wurtzite ZnTe(11-20) slab [P6₃mc], 10.9-Å-thick slab by HSE06 => calculated minimum direct energy gap 2.691 eV; vs lab value: ZnTe (P63mc): optical gap = 3.13 eV (nanostructure, 1.5 nm, (11-20) face, UV-Vis absorption)
FeCoPt₂(110) slab [Pmmm], 4.3-Å-thick slab by PBEsol => nearest-neighbor distance averaged over all atoms 2.522 angstrom, z_max − z_min of the slab's atomic positions 2.177 angstrom, minimum interatomic distance 2.472 angstrom
SnGeSe2 [Pmc21] by r2SCAN => calculated minimum direct energy gap 1.218 eV
ordered Mg₀.₅Zn₀.₅O(110) slab [P4/mmm], 8.5-Å-thick slab by LDA (remark: doubtful: it includes the strain energy of another functional's geometry) => surface energy per unit area 1.1 J m⁻²